Computed values

crystal & space group & case & lab value & functional & remark & result \\
\hline
ThCr2Si2-type ScCo2Si2 & - & cobalt-site nickel (NiCo), substitution level 1/10 & - & DFT (PBEsol) & - & D(E) averaged from about 0.4 eV below to about 0.4 eV above EF 0.578 states/eV per atom \\
WMoIrCo2Cu3 & Pm & - & - & DFT-LDA & doubtful: it includes the strain energy of another functional's geometry & formation energy per atom 0.1 eV atom⁻¹ \\
CdPdO2(110) & Pmna, orthorhombic & 7.0 Å thick & - & DFT-LDA & - & electron affinity (EA) 5.3 eV \\
AgAuHgSiTe4 & I-4, tetragonal & - & - & DFT-LDA & - & V/N 29 Å3/atom \\
NaHg & Cmcm & (001) surface, 8.0 Å film & - & DFT (PBE) & - & work function Φ 2.9 eV \\
AuCu3Sn4 & P-3m1 & (10-10) surface, 7.4 Å film & - & PBE+D3(BJ) & doubtful: it includes the strain energy of another functional's geometry & γ_surf 1.1 J/m2 \\
ordered PtGe0.375Si0.625 & Pm, monoclinic & neutral vacancy on the silicon sublattice (VSi) (site 1 of 4), 32-site supercell & - & DFT (PBEsol) & - & D(E) averaged from about 0.4 eV below to about 0.4 eV above EF 0.254 states/eV per atom \\
Sc3InGa2N6 & P2/m & - & - & PET-MAD-S 1.6 (machine-learned potential) & - & formation energy per atom -1.1 eV atom⁻¹ \\
YTaSe3S3 & Pm, monoclinic & - & - & DFT (r2SCAN) & doubtful: it includes the strain energy of another functional's geometry & formation energy per atom -1.0 eV atom⁻¹ \\
zinc iron oxide & I4_1/amd, tetragonal & iron-site nickel (NiFe), substitution level 1/8 & - & DFT (PBE) & doubtful: the moment doesn't fit the electron count, so bands are partly filled on this k-mesh & computed gap between the highest occupied and lowest unoccupied levels 0.000 eV \\
cobalt sulfoantimonide(001) & P2_13, cubic & 8.8 Å thick & - & revPBE & doubtful: it includes the strain energy of another functional's geometry & γ_surf 0.9 J/m2 \\
CdSnS3 & R-3, rhombohedral & cadmium-site bismuth (BiCd), substitution level 1/6 & - & SevenNet-0 (machine-learned potential) & - & substitutional energy 0.4 eV \\
W2MoSi6(001) & C222, orthorhombic & 19.9 Å thick & - & AM05 & - & work function Φ 4.1 eV \\
ordered Ga0.8Al0.2As0.4Sb0.6 & R3m, rhombohedral & - & - & DFT (PBE) & - & unit-cell parameter a 4.275 Å; c 52.26 Å \\
SnPtSSe3 & P3m1, trigonal & neutral vacancy on the platinum sublattice (VPt), 24-site supercell & - & PBE+D3(BJ) & doubtful & D(E) averaged from about 0.4 eV below to about 0.4 eV above EF 0.306 states/eV per atom \\
Pb4TeS3 & Pm-3m & - & - & DFT (r2SCAN) & - & V/N 29 Å3/atom \\
InGaSe2 & P3m1 & sheet, 2 layers & - & HSE06@PBE & - & electron affinity (EA) 4.4 eV \\
ordered W0.5Mo0.5Te2 & Pmn2_1, orthorhombic & nanosheet, 1L & - & r2SCAN+SOC & doubtful: it includes the strain energy of another functional's geometry & formation energy per atom -0.2 eV atom⁻¹ \\
SnPtS2Se2 & Pm, monoclinic & selenium-site bromine (BrSe) (next to 1 Pt and 2 Sn), substitution level 1/8 & - & PBE+D3(BJ) & doubtful & substitutional energy -0.2 eV \\
ScCu2AlO4 & C2/m & (010) surface, 4.5 Å film & - & DFT (PBEsol) & - & electron affinity (EA) 2.6 eV \\
SnSi3 & P3m1 & - & - & DFT (PBE) & - & V/N 24 Å3/atom \\
ordered GeS0.25Se0.75 & Pmc2_1, orthorhombic & nanosheet, 1L & - & optB88-vdW & - & electron affinity (EA) 3.4 eV \\
Si9C & Imm2 & - & - & MACE-MPA-0 (machine-learned potential) & - & bulk modulus 76 GPa \\
ordered InAs0.5Sb0.5(11-20) & R3m, rhombohedral & 4.5 Å thick & InAs0.5Sb0.5 (alloy, zinc blende, F-43m): band gap 0.11 eV (film, 5 K, magneto-infrared transmission) & DFT (PBEsol) & - & computed E_gap 1.2 eV \\